Calculated properties

DFT-PBEsol predicts that L12 Ni3Fe (space group Pm-3m, No. 221) (uniaxial strain ∥ [001]: +1%) has an average volume per atom of 10.6 A^3/atom. As measured, unstrained Ni3Fe (Pm-3m) has a volume of 11.14 Å³/atom (diffraction).
MACE-MPA-0 (machine-learned potential) gives Al2LuBO6 (space group R32, No. 155) an average volume per atom of 9.5 A^3/atom.